Simulation summary

CuSn$_{2}$ (Fm$\bar{3}$m); DFT-PBEsol (remark: without LO-TO splitting); highest zone-center phonon 133 cm-1
CaAgCu$_{4}$ (F$\bar{4}$3m); PET-MAD-S 1.6 (machine-learned potential) (remark: without LO-TO splitting); highest zone-center phonon 254 cm-1
NiAs-type MgTe (P6$_{3}$/mmc); AM05; volume 25.9 Å³/atom [observed: MgTe (P63mc): volume 33.00 Å³/atom (diffraction)]
GaSnSe3 (P-31m), +1.5% biaxial strain in the (0001) plane, other dimensions held; HSE06+D3(BJ); calculated band gap 0.43 eV
Sc$_{3}$Rh$_{2}$In$_{3}$ (P$\bar{6}$2m); rVV10; density of states within about 0.2 eV of the Fermi level 0.668 states/eV per atom
NaLiSrBr4 (sodium lithium strontium bromide) (Cm), under 4 GPa pressure; DFT-HSE06; volume 26.3 Å³/atom
ZnCdSn2P3As (P1), +2% biaxial strain in the (001) plane; LDA+U (remark: doubtful: the gap is so narrow that the bands may be crossed or inverted); calculated smallest direct gap 0.144 eV
ZrAgGa$_{2}$ (P4/mmm); DFT-r2SCAN; density 8.024 g/cm³; mean distance to the nearest neighbour 2.887 Å; lattice constant a 4.212 Å; lattice constant c 3.948 Å; mean distance from the Ga site to its 12 nearest neighbours 2.917 Å
CaGeS$_{2}$ (Pm); DFT-PBEsol; electron effective mass 0.20 m_e
Cd$_{2}$MgSeTe$_{2}$ (Imm2); optB88-vdW; formation energy -0.67 eV/atom
AgTlTe (Pnma); r2SCAN+rVV10; volume 27.7 Å³/atom [observed: volume 27.44 Å³/atom (diffraction)]
Co$_{2}$NiCu$_{3}$Sn$_{6}$ (R$\bar{3}$); DFT-PBEsol; density of states within about 0.4 eV of the Fermi level 0.562 states/eV per atom
Mg$_{2}$Cd$_{4}$ZnTe$_{7}$ (R3m); DFT-PBEsol; lowest optical phonon at the zone centre (negative if imaginary) 16.75 cm⁻¹
Mg2CdZn3Te6 (P3m1), +2.4% biaxial strain in the (0001) plane; PBEsol+D3; calculated smallest direct gap 0.986 eV
Li$_{2}$CaOS (P4/mmm); DFT (LDA); volume 13.8 Å³/atom
ordered Cd$_{0.75}$Mg$_{0.25}$Se (R3m); DFT-PBEsol; lowest optical phonon at the zone centre (negative if imaginary) 27.56 cm⁻¹
MgIr$_{2}$ZnGa$_{2}$ (P$\bar{3}$m1); DFT-HSE06; bulk modulus 156 GPa
KSe (P6$_{3}$/mmc); MS2; volume 34.2 Å³/atom
AuAg (P$\bar{3}$m1); r2SCAN+SOC; density of states within about 0.2 eV of the Fermi level 0.290 states/eV per atom; mean Fermi velocity 12.61 10⁵ m/s
tetradymite Bi$_{2}$Te$_{2}$S; rVV10; lowest optical phonon at the zone centre (negative if imaginary) 35.47 cm⁻¹
InAlTe2 (Cm); DFT (LDA); formation energy -0.35 eV/atom
Ba2CaPbSe4 (P2/m); RS-DDH; calculated smallest direct gap 3.147 eV
Sn$_{3}$S$_{4}$Te$_{2}$ (P$\bar{3}$m1); DFT (LDA); volume 24.3 Å³/atom
HfTiGaC (P-3m1); revTPSS (remark: doubtful: it includes the strain energy of another functional's geometry); formation energy -0.86 eV/atom
LaRhGe (I4$_{1}$md); PET-OMat-S (machine-learned potential); lowest optical phonon at the zone centre (negative if imaginary) 24.60 cm⁻¹
YSc$_{2}$In$_{3}$Te$_{4}$S$_{2}$ (C2); MACE-MPA-0 (machine-learned potential); volume 29.9 Å³/atom
Na2CdSiS2Se2 (Fmm2); DD-PBE0; calculated smallest direct gap 3.269 eV
CuHg$_{2}$AlTe$_{4}$ (I$\bar{4}$); DFT-r2SCAN (remark: without LO-TO splitting); highest zone-center phonon 308 cm-1
Ba$_{2}$NF (R$\bar{3}$m), 8 GPa; DFT-PBEsol; lowest optical phonon at the zone centre (negative if imaginary) 78.04 cm⁻¹
Sr$_{2}$AlAsO$_{6}$ (Fm$\bar{3}$m); SCAN0; volume 10.5 Å³/atom
CH2ClF (P21); DD-PBE0; calculated band gap 10.87 eV
Nb$_{4}$Al$_{3}$ (P6/mmm); r2SCAN+SOC; formation energy -0.34 eV/atom